First-principles data

Ag<sub>3</sub>TlGa<sub>2</sub>S<sub>6</sub> (I-4), with the lattice vectors of Ag<sub>3</sub>TlGa<sub>2</sub>Se<sub>6</sub> / r²SCAN / shear modulus (VRH average): 18.81 GPa / Young's modulus E in the Hill approximation: 46.28 GPa / c<sub>11</sub>: 46.16 GPa / c<sub>12</sub>: 18.26 GPa / c<sub>13</sub>: 20.61 GPa
ordered In<sub>0.75</sub>Ga<sub>0.25</sub>As (I4/mmm), at 1.5 GPa / HSE / average DOS within approximately ±0.2 eV of the Fermi level: 0.500 states/eV per atom
Ca<sub>2</sub>AlCrF<sub>10</sub> (P-1), at 6 GPa / HSE / density ρ: 3.414 g/cm3 / average nearest-neighbor distance ⟨d<sub>NN</sub>⟩: 1.872 Å / shortest Al nearest-neighbour distance: 1.737 Å / largest Al–ligand distance in the first coordination shell: 1.854 Å / relative volume variation: -12.06 %
IrBiSe (P213), -1.6% uniaxial strain along [111] / GGA-PBEsol / direction-averaged hole mass m<sub>h</sub> (harmonic mean): 0.331 m_e / ΔE vs. the undeformed cell: 2.787 meV atom⁻¹ / stress along the uniaxial loading direction (positive for tension): -2.624 GPa
Li<sub>2</sub>MgNi<sub>3</sub>H<sub>9</sub> (P-3m1), +1.5% isotropic strain within the (0001) plane / PET-OMat-S (machine-learned potential) / average volume per atom: 7 Å^3/atom
Hf<sub>3</sub>MoSe<sub>6</sub> (R-3) / r²SCAN / average volume per atom: 22 Å^3/atom
MgLa<sub>2</sub>Cu<sub>3</sub>Al<sub>4</sub> (P-4m2) / PET-OMat-S (machine-learned potential) / average volume per atom: 20 Å^3/atom
FeCoPd<sub>4</sub>Si<sub>10</sub> (C2/m) / HSE / theoretical electronic band gap: 0.0 eV
Co<sub>3</sub>Ir<sub>2</sub>Si<sub>5</sub> (P4/mmm) / r²SCAN+rVV10 / average DOS within approximately ±0.2 eV of the Fermi level: 0.309 states/eV per atom / spin polarization near the Fermi level: -12.27 % / largest local magnetic moment (spin contribution): 0.907 Bohr magnetons
Mo<sub>2</sub>SnSe<sub>6</sub> (Cm) / TM (remark: doubtful: it includes the strain energy of another functional's geometry) / formation enthalpy: -0.5 eV atom⁻¹
Hf2SnS5Te (P3m1), +4.5% biaxial strain in the (0001) plane / r²SCAN (remark: doubtful: the average over energy may be far from the value at the Fermi level itself, and can even change the other way) / average DOS within approximately ±0.2 eV of the Fermi level: 0.059 states/eV per atom
K<sub>2</sub>BaMnV<sub>2</sub>O<sub>8</sub> (P-3m1) / GGA-PBEsol / average volume per atom: 14 Å^3/atom; vs measured: volume 15.02 Å³/atom (293 K, diffraction)
ordered In<sub>0.4</sub>Ga<sub>0.6</sub>As<sub>0.8</sub>Sb<sub>0.2</sub> (R3m) / SOGGA11-X / theoretical electronic band gap: 1.5 eV
Mo<sub>2</sub>TiVSe<sub>8</sub> (Pmm2) / rVV10 / formation enthalpy: -0.6 eV atom⁻¹
TlInSn<sub>2</sub>Bi<sub>2</sub> (Cm) / LDA (remark: doubtful) / average DOS within approximately ±0.4 eV of the Fermi level: 0.477 states/eV per atom
Ca2ScTaO6 (P4/mmm) / LDA (remark: doubtful: it includes the strain energy of another functional's geometry) / formation enthalpy: -3.4 eV atom⁻¹
Zn4CoIr7 (C2) / MACE-MPA-0 (machine-learned potential) / average volume per atom: 14 Å^3/atom
ScNbO<sub>4</sub> (scandium niobate) (Cmmm), uniaxial [100] strain of -0.8% / GW (G0W0 from r²SCAN) / theoretical direct gap E<sub>g</sub>,dir: 3.743 eV; vs measured: unstrained ScNbO4 (monoclinic wolframite-type, P2/c): band gap 4.8 eV (powder, UV-vis diffuse reflectance)
Ag<sub>2</sub>Bi<sub>2</sub>O<sub>2</sub>SSe (P4mm) / r²SCAN+D3(BJ) / formation enthalpy: -0.8 eV atom⁻¹
MnCu<sub>2</sub>Ga (P4/mmm) / LDA / net spin moment: 0.0 Bohr magnetons per atom
Ge<sub>3</sub>N (Cmmm) / r²SCAN+rVV10 / density ρ: 2.789 g/cm3 / average nearest-neighbor distance ⟨d<sub>NN</sub>⟩: 2.021 Å / cell parameter a: 6.989 Å / b lattice parameter: 12.08 Å / c-axis lattice parameter: 6.539 Å / average distance from the Ge site to its 3 nearest neighbors: 2.328 Å
ordered OsAl<sub>1.5</sub>Ga<sub>0.5</sub> (C2) / PET-OMat-S (machine-learned potential) / formation enthalpy: -0.4 eV atom⁻¹
ScTlTe<sub>2</sub>O<sub>8</sub> (P-3m1) / MACE-MPA-0 (machine-learned potential) / c<sub>11</sub>: 52.32 GPa / c<sub>12</sub>: 72.33 GPa / c<sub>13</sub>: 14.52 GPa / c<sub>33</sub>: 28.66 GPa / c<sub>44</sub>: 13.55 GPa
Mg<sub>2</sub>Y<sub>3</sub> (P4/mmm), at 3 GPa / r²SCAN / R(589 nm): 52.72 % / real part of the complex refractive index at 589 nm: 2.904 / extinction coefficient at 589 nm: 3.054 / extinction coefficient at 193 nm: 1.670
Ir<sub>8</sub>Ni (I4/mmm), +1.5% [100] uniaxial strain, lateral dimensions fixed / HSE / average DOS within approximately ±0.2 eV of the Fermi level: 0.869 states/eV per atom / ΔE vs. the undeformed cell: 6.127 meV atom⁻¹ / stress along the uniaxial loading direction (positive for tension): 9.260 GPa
CuScSnSe4 (Imma) / GGA-PBEsol / theoretical electronic band gap: 0.0 eV
CuO (cupric oxide) (C2/m) / LDA / average volume per atom: 9 Å^3/atom; vs measured: CuO (C2/c): volume 10.13 Å³/atom (diffraction)
Ag5Cu3 (Amm2) / EAM (force field) / average volume per atom: 15 Å^3/atom
Ti<sub>5</sub>CrSn<sub>2</sub>O (Cm) / SOGGA (remark: doubtful: it includes the strain energy of another functional's geometry) / formation enthalpy: -0.8 eV atom⁻¹
ordered BaZnGe<sub>0.5</sub>Sn<sub>0.5</sub> (P-6m2) / HSE (remark: doubtful: it includes the strain energy of another functional's geometry) / formation enthalpy: -0.6 eV atom⁻¹
ordered Mg<sub>0.25</sub>Zn<sub>0.75</sub>Se<sub>0.75</sub>Te<sub>0.25</sub> (P3m1) / GGA-PBEsol / formation enthalpy: -0.7 eV atom⁻¹
TiWCo<sub>6</sub> (Fm-3m) / WC / average DOS within approximately ±0.2 eV of the Fermi level: 0.966 states/eV per atom